| compound | symmetry | system | method | lowest direct Eg^QP (G0W0 from r2SCAN) [eV] | Eg,dir − Eg (G0W0 on r2SCAN) [eV] | expt. |
|---|---|---|---|---|---|---|
| Cs₂(H₃PO₄)(SeO₄) | P2₁/c, No. 14 | - | G₀W₀@r2SCAN | 8.27 | 0.02 | - |
| chalcopyrite MgSiP₂ | - | start: r²SCAN | G₀W₀@r2SCAN | 2.34 | 0.00 | band gap = 2.34 eV (chalcopyrite, UV-vis-NIR transmittance) |
| MgCN₂ | R3̄m, No. 166 | - | G₀W₀@r2SCAN | 7.17 | 0.41 | - |
| Na₂Se₂O₇ | P1̄, No. 2 | - | G₀W₀@r2SCAN | 7.14 | 0.14 | - |